DFT results

r²SCAN gives LaCoGeH (P4/nmm) a maximum local magnetic moment of 1.12 μ_B, a magnetization of 0.00 T, an abs((N_↑ − N_↓)/(N_↑ + N_↓)) at EF of 0.0 % and an energy by which FM order is favored over the best competing order of -53 meV per magnetic atom. r²SCAN+U+rVV10 fit to orders predicts that CrMnTlCl6 (#216) (transition: Curie) has a MFA Curie temperature from a fit to different magnetic orderings of 267 K, a paramagnetic Curie temperature θp by total-energy mapping of magnetic orders of 249 K, a spin-wave bandwidth (total-energy mapping method) of 77 meV and a magnon stiffness by total-energy mapping analysis of 127 meV Å². HSE predicts that TiNa2O3 (#12) has a theoretical band gap of 4.7 eV. G₀W₀@r²SCAN (with r²SCAN's spin-orbit coupling added) predicts that KAsH2 (#11) has a theoretical spin-orbit-corrected G0W0 minimum direct gap of 4.08 eV and a theoretical energy difference between the lowest direct and fundamental quasiparticle gaps (G₀W₀ including spin–orbit coupling) of 0.00 eV. r²SCAN+rVV10 gives vacancy-ordered double perovskite Rb2TeCl6 (Fm-3m) (remark: without LO-TO splitting) a highest Γ-point phonon frequency of 297 1/cm. In experiments on it, the highest zone-centre phonon is 300 cm⁻¹ (powder, Raman). HSE06+D3 predicts that InI (#194) has a theoretical band gap of 0.9 eV. r²SCAN gives PbSc (#141) a crystallographic density Dx of 8.64 g cm⁻³, a cohesive energy of 3.95 eV per atom and a density of states at the Fermi energy of 0.311 per eV per atom. r²SCAN predicts that BiBaBr (#129) has a theoretical band gap of 0.0 eV. r²SCAN gives TiAl3C (P4/mmm) a planar-surface αs of 25 %, a Q_LSP (−ε′/ε″) at 532 nm of 0.90, an optical reflectivity at a wavelength of 532 nm of 77 %, a visible light transmittance of a film 10 nm thick of 10 %, a variation of reflectance R with polarisation at 532 nm of 3 points and an intermediate principal plasma energy normalized to the largest of 1. r²SCAN+rVV10 gives Pb3Lu5 (#193) a transport spin polarization (negative if minority spins dominate) of 0.0 %, a root-mean-square band velocity at EF of 2.51 10⁵ m/s, a lowest plasma frequency ωp along any direction of 1.55 eV, a product of bulk resistivity and electron mean free path of 45.1 10⁻¹⁶ Ω m², a best-axis resistivity scaling figure of merit ρ0 × λ of 31.0 10⁻¹⁶ Ω m² and a ρλ along the worst axis of 58.4 10⁻¹⁶ Ω m². r²SCAN predicts that FeCeB4 (#65) has a volume per atom of 10 A^3/atom. r²SCAN+D4 predicts that HfNI (P21/m) has a magnetization M of 0.0 μB per atom. r²SCAN, from the optical spectrum predicts that PbIn2CdBa (#107) has a ħω_p (Drude) of 3.43 eV. r²SCAN predicts that Mn2SrN2 (#139) has a crystallographic density Dx of 5.57 g cm⁻³, a formation energy with respect to competing phases of 63 meV per atom and a cohesive energy of 4.21 eV per atom. r²SCAN+rVV10 predicts that BiBa3Br3 (#221) has a conduction-band density of states effective mass of 1.21 m0, a smallest principal value of the conduction-band effective mass tensor of 0.49 m0, an electron effective mass in the heaviest direction of 0.49 m0, a vertical energy gap from the conduction band edge to the next band up of 0.00 eV, a hole density-of-states effective mass of 0.81 m0 and a mh* along the lightest direction of 0.37 m0. r²SCAN predicts that Na2SO4-V (remark: without LO-TO splitting) has a highest Γ-point phonon frequency of 1149 1/cm. Measurements on it find a highest zone-centre phonon of 1154 cm⁻¹ (thenardite, Raman spectroscopy). rev-vdW-DF2 predicts that HfClF3 (#63) has a magnetization M of 0.0 μB per atom. Boltzmann equation in r²SCAN gives ordered Cs0.5Li0.5Cl (#129) (temperature: 300) a mean fractional phonon linewidth at room temperature from r²SCAN Boltzmann transport calculations of 19.7 %. PBEsol, at 300 K with vibrations predicts that Zr2ScC3 (#164) has a PBEsol volume at room temperature including vibrational effects of 12.75 A^3/atom. r²SCAN, Reuss's bound at 300 K gives ZrScN2 (#166) a BR (300 K, r2SCAN) of 227.7 GPa. r²SCAN+rVV10 gives Ra2P2S6 (#2) a heat of formation of -1.4 eV per atom. r²SCAN predicts that CoFeZr (#74) has a heat of formation of -0.2 eV per atom. r²SCAN gives TlCs2I3 (#164) a formation energy with respect to competing phases of 13 meV per atom. a calculation of effective masses (r²SCAN on HSE06+D3's structure, without spin-orbit coupling) predicts that SiAsH (Pnma) has a mh* along the lightest direction of 0.61 m0, a highest hole effective mass in any crystal direction of 1.62 m0, a splitting between the top two valence bands at the VBM of 0.62 eV, a smallest vertical gap to the next band up among states near the conduction band edge of 0.00 eV and a smallest energy separation to the next band among states near the valence band maximum of 0.53 eV.